DFT-r2SCAN gives Ir$_7$Co [Fm-3m, no. 225] a unit cell dimension a of 7.641 Å, a D$_{calc}$ of 20.91 g/cc and a mean nearest-neighbour (NN) spacing of 2.701 Å.
DFT-r2SCAN gives HfZrRuCo [F-43m, no. 216] a unit cell dimension a of 6.448 Å, a D$_{calc}$ of 10.65 g/cc and a mean nearest-neighbour (NN) spacing of 2.792 Å.
DFT-PBEsol gives NbCo$_7$ [Fm-3m, no. 225] a unit cell dimension a of 7.096 Å, a D$_{calc}$ of 9.396 g/cc and a mean nearest-neighbour (NN) spacing of 2.509 Å.
DFT-r2SCAN predicts that Zn$_3$SiGe$_2$C$_3$S$_3$ [P31m, no. 157] (P31m chemical order, 67% hetero-pairs) has a unit cell dimension a of 5.842 Å, a c of 5.978 Å, a D$_{calc}$ of 4.715 g/cc and a mean nearest-neighbour (NN) spacing of 2.054 Å.
DFT-HSE06 predicts that GeTiO$_3$ [Pm-3m, no. 221] has a unit cell dimension a of 3.841 Å, a D$_{calc}$ of 4.938 g/cc and a mean nearest-neighbour (NN) spacing of 2.079 Å.
DFT-PBEsol gives KCNS [Pbcm] a unit cell dimension a of 6.661 Å, a cell length b of 6.570 Å, a c of 7.494 Å, a D$_{calc}$ of 1.968 g/cc and a mean nearest-neighbour (NN) spacing of 1.734 Å. In the lab, it shows a = 6.66, b = 6.635, c = 7.58 Å (diffraction, on the paper's own axes) and a density of 1.9 g/cm³ (293 K).
DFT-r2SCAN gives La$_3$V$_2$N$_6$ [I4/mmm, no. 139] a unit cell dimension a of 3.901 Å, a c of 19.99 Å, a D$_{calc}$ of 6.580 g/cc and a mean nearest-neighbour (NN) spacing of 2.079 Å. As measured, it has a = 3.905, c = 20.215 Å (diffraction).
DFT-r2SCAN predicts that BaZnGa$_2$Al [I-4m2, no. 119] has a unit cell dimension a of 4.452 Å, a c of 11.15 Å, a D$_{calc}$ of 5.549 g/cc and a mean nearest-neighbour (NN) spacing of 2.809 Å.
DFT-PBEsol predicts that Mg$_2$CdHgSe$_4$ [I-42m, no. 121] has a unit cell dimension a of 6.051 Å, a c of 11.92 Å, a D$_{calc}$ of 5.155 g/cc and a mean nearest-neighbour (NN) spacing of 2.590 Å.
DFT-r2SCAN predicts that Hg$_8$S$_6$TeSe [Pm, no. 6] has a unit cell dimension a of 6.998 Å, a cell length b of 8.537 Å, a c of 7.411 Å, a D$_{calc}$ of 7.514 g/cc, a mean nearest-neighbour (NN) spacing of 2.592 Å and a lattice parameter β (conventional cell) of 90.08 degrees.
HSE06+D3 gives HfSnS4 [C2/m] (-3% biaxial strain in the (100) plane) a unit cell dimension a of 13.71 Å, a cell length b of 3.513 Å, a c of 6.160 Å, a D$_{calc}$ of 5.287 g/cc, a mean nearest-neighbour (NN) spacing of 2.511 Å and a minimum first-shell coordination distance d$_{min}$ of Sn of 2.513 Å.
DFT-HSE06 gives InAl$_7$As$_7$Sb [Cm, no. 8] a unit cell dimension a of 13.53 Å, a cell length b of 4.093 Å, a c of 14.20 Å, a D$_{calc}$ of 4.073 g/cc, a mean nearest-neighbour (NN) spacing of 2.475 Å and a lattice parameter β (conventional cell) of 100.0 degrees.
DFT-r2SCAN predicts that HfNbO4 [I-4m2, no. 119] has a unit cell dimension a of 3.969 Å, a c of 10.31 Å, a D$_{calc}$ of 6.859 g/cc and a mean nearest-neighbour (NN) spacing of 2.041 Å.
DFT-r2SCAN predicts that GeSnC [Fdd2, no. 43] has a unit cell dimension a of 5.099 Å, a cell length b of 5.101 Å, a c of 17.05 Å, a D$_{calc}$ of 6.091 g/cc and a mean nearest-neighbour (NN) spacing of 2.119 Å.
DFT-r2SCAN predicts that ScCr4C4 [I4/m] has a unit cell dimension a of 7.756 Å, a c of 3.070 Å, a D$_{calc}$ of 5.412 g/cc, a mean nearest-neighbour (NN) spacing of 1.958 Å, a minimum first-shell coordination distance d$_{min}$ of C of 1.889 Å and a maximum distance from C to its first-shell neighbors of 1.950 Å.
DFT-PBEsol gives NaNCO [R3m, no. 160] (-2.4% (0001) biaxial strain) a unit cell dimension a of 3.521 Å, a c of 15.27 Å, a D$_{calc}$ of 1.976 g/cc, a mean nearest-neighbour (NN) spacing of 1.506 Å, a minimum first-shell coordination distance d$_{min}$ of Na of 2.412 Å and a maximum distance from Na to its first-shell neighbors of 2.453 Å. Measurements on unstrained NaNCO (F5_1 type, R3m) find a density of 1.937 g/cm³. Measurements on unstrained NaNCO (R3m) find a = 3.576, c = 15.1 Å.
DFT-r2SCAN predicts that BaSrZn$_6$In [P3m1, no. 156] has a unit cell dimension a of 6.015 Å, a c of 6.334 Å, a D$_{calc}$ of 6.124 g/cc and a mean nearest-neighbour (NN) spacing of 2.780 Å.
DFT-r2SCAN predicts that yttrium orthoscandate (YScO$_3$) [Pnma, no. 62] (-2% strain applied along the [001] axis) has a unit cell dimension a of 5.750 Å, a cell length b of 7.987 Å, a c of 5.321 Å, a D$_{calc}$ of 4.942 g/cc, a mean nearest-neighbour (NN) spacing of 2.113 Å and a minimum first-shell coordination distance d$_{min}$ of Sc of 2.073 Å. Experiment gives unstrained YScO3 (perovskite, Pnma) a density of 4.931 g/cm³ (from unit-cell volume).
DFT-r2SCAN gives RuIrO$_4$ [Pmn2$_1$, no. 31] a unit cell dimension a of 3.147 Å, a cell length b of 8.994 Å, a c of 4.493 Å, a D$_{calc}$ of 9.330 g/cc, a mean nearest-neighbour (NN) spacing of 1.947 Å and a minimum first-shell coordination distance d$_{min}$ of O of 1.924 Å.
DFT-r2SCAN gives BaSrSnBiO6 [F-43m] a unit cell dimension a of 8.467 Å, a D$_{calc}$ of 7.098 g/cc and a mean nearest-neighbour (NN) spacing of 2.254 Å.
r²SCAN+rVV10 gives GeClBr [C2/m, no. 12] (P = 2 GPa) a unit cell dimension a of 11.59 Å, a cell length b of 3.836 Å, a c of 7.088 Å, a D$_{calc}$ of 4.029 g/cc, a mean nearest-neighbour (NN) spacing of 2.493 Å and a minimum first-shell coordination distance d$_{min}$ of Ge of 2.399 Å.
r²SCAN+D3(BJ) predicts that NbTiMoS$_6$ [P3m1, no. 156] (+1% (0001) biaxial strain) has a unit cell dimension a of 3.309 Å, a c of 18.01 Å, a D$_{calc}$ of 4.173 g/cc, a mean nearest-neighbour (NN) spacing of 2.442 Å, a minimum first-shell coordination distance d$_{min}$ of Ti of 2.427 Å and a maximum distance from Ti to its first-shell neighbors of 2.428 Å.
HSE06+D3 gives CO2 [P42/mnm] (at 4 GPa) a unit cell dimension a of 3.974 Å, a c of 4.489 Å, a D$_{calc}$ of 2.062 g/cc, a mean nearest-neighbour (NN) spacing of 1.160 Å, a minimum first-shell coordination distance d$_{min}$ of O of 1.160 Å and a maximum distance from O to its first-shell neighbors of 1.160 Å. Measurements on CO2 (solid, Pa-3) at ambient pressure find a density of 1.627 g/cm³ (143 K).
DFT-PBEsol predicts that In$_5$Ga$_3$S$_8$ [Pm, no. 6] (remark: doubtful) has a unit cell dimension a of 4.391 Å.